DFT results

According to HSE06, 1T-zirconium disulphide has a theoretical band gap of 1.75 eV. Experiment gives ZrS2 (P-3m1) a band gap of 1.68 eV (1T).
At the r²SCAN+U level, β-copper divanadate shows a theoretical band gap of 2.12 eV. As measured, it has a band gap of 2.22 eV (powder, diffuse reflectance).
At the r²SCANh level, tetragonal barium dioxide (I4/mmm) shows a theoretical band gap of 3.50 eV.
At the r²SCANh level, MgHgTe₂ (R3m) shows a theoretical band gap of 1.07 eV.
At the HSE06 level, rock salt lead monotelluride (Fm3̄m) shows a theoretical band gap of 1.15 eV. When PbTe (Fm-3m) is measured, the band gap is 0.32 eV (rock salt, 300 K, earlier experiment).
At the HSE06 level, NaSrAs (P-62m) shows a theoretical band gap of 1.61 eV.
At the HSE06 level, KTbO₂ (P6₃/mmc) (remark: 4f levels left out) shows a theoretical band gap of 5.60 eV.
At the DD-r²SCANH with spin-orbit coupling level, Bi₄O₅Cl₂ (P2₁/c) shows a theoretical band gap of 4.29 eV. As measured, Bi4O5Cl2 (phase not stated) has an optical gap of 2.38 eV (powder, direct, Tauc plot, UV-vis diffuse reflectance).
At the r²SCAN level, Sc4GeTe3 (I4/mmm) shows a theoretical band gap of 0.00 eV.
At the GW (G₀W₀@r²SCAN) level, α-sodium aluminum dioxide (R3̄m) shows a theoretical band gap of 8.52 eV.
At the r²SCAN level, Ti4CN3 (I4/mmm) shows a theoretical band gap of 0.00 eV.
According to an optimally tuned hybrid with spin-orbit coupling, RbMgAlF₆ (Imma) has a theoretical band gap of 12.73 eV.